compound & symmetry & functional & V/N [Å3/atom] & experiment \\
\hline
ZnRb2SiO4 & Pc, no. 7 & PBE & 16.2 & - \\
PdBa2O3 & Immm, no. 71 & PBE & 17.8 & volume 17.39 Å³/atom (diffraction) \\